DFT results

C4H8N2S3 (P21) (at 3 GPa) was studied in r²SCAN+D3(BJ), where its volume equals 9.6 Å³/atom.

Within DFT-HSE06, AgRb2Br7 (I4/mmm) is found to have a volume of 37.4 Å³/atom.

Within DFT-r2SCAN, Sc6Bi2SbSe3 (C2/m) is found to have a volume of 23.3 Å³/atom.

Within MACE-MPA-0 (machine-learned potential), ZnHg2MgTe4 (R3m) is found to have a volume of 34.6 Å³/atom.

cotunnite-type calcium hydride was studied in DFT-r2SCAN, where its volume equals 11.8 Å³/atom. Experiment gives CaH2 (Pnma) a volume of 12.25 Å³/atom (150 K, diffraction).

CdSc2O4 (Fd-3m) (at 4 GPa) was studied in PET-MAD-S 1.6+D3(BJ) (machine-learned potential), where its volume equals 12.5 Å³/atom.

manganese monogermanide (P213) (+1.5% uniaxial strain along [001]) was studied in DFT-PBEsol, where its volume equals 12.9 Å³/atom.

ordered ZnSe0.75S0.25 (P-43m) was studied in SevenNet-0 (machine-learned potential), where its volume equals 22.8 Å³/atom.